1. zirconium titanium oxide (ZrTiO4) [I-4m2]: PBE0 calculated E_g^dir 4.814 eV [measured: ZrTiO4 (alloy, Pbcn): band gap = 3.65 eV (diffuse reflectance at room temperature)]
2. B2NAs [C2/m]: rVV10 near-Fermi-level density of states (DOS, window half-width ≈ 0.2 eV) 0.146 states/eV per atom
3. lanthanum lutetium oxide (LaLuO3) [I4/mcm]: GGA-PBE E_f -3.3 eV per atom
4. silver oxide (AgO) [P4_2/mmc], +0.75% biaxial strain in the (001) plane: GGA-PBEsol (remark: without LO-TO splitting) highest-frequency Γ mode without LO–TO splitting 473 1/cm
5. Ni-Fe compound NiFe [P4/nmm], -1% biaxial strain in the (110) plane: GGA-PBEsol net spin moment 1.5 μB per atom [measured: unstrained Fe0.5Ni0.5 (alloy, Fm-3m): saturation moment per atom = 1.65 μB (magnetisation)]
6. potassium bismuth chloride (KBiCl4), nanosheet, on the lattice of AgBiCl4: DFT-LDA E_vac − E_CBM 5.1 eV
7. Mo3Nb3CN5 [P3m1]: GGA-PBE crystallographic density D_x 8.324 g cm⁻³, mean nearest-neighbour distance 2.138 Å, lattice parameter a 3.174 Å, c 14.83 Å, mean bond length between the Nb site and its 6 nearest neighbours 2.222 Å
8. cesium mercury bismuth chloride (Cs2HgBiCl6) [P4/mmm]: revPBE+D3(BJ) near-Fermi-level density of states (DOS, window half-width ≈ 0.2 eV) 0.200 states/eV per atom
9. Zn2SSe [R3m]: GGA-PBE (remark: without LO-TO splitting) highest-frequency Γ mode without LO–TO splitting 285 1/cm
10. hafnium molybdenum nitride (HfMoN2) [P-3m1], -4.5% biaxial strain in the (0001) plane, other dimensions held: GGA-PBE mean nearest-neighbour distance 2.167 Å, distance from hafnium to the closest atom in its first coordination shell 2.216 Å, longest center-to-vertex distance in the Hf coordination polyhedron 2.216 Å
11. Pb5Se4Te [C2/m], at 0.5 GPa: PET-MAD-S 1.6 (machine-learned potential) cell volume per atom 30 Å3/atom
12. Ti [Im-3m]: r²SCAN+D3(BJ) near-Fermi-level density of states (DOS, window half-width ≈ 0.2 eV) 2.139 states/eV per atom, mean Fermi velocity ⟨v_F⟩ 3.103 10⁵ m/s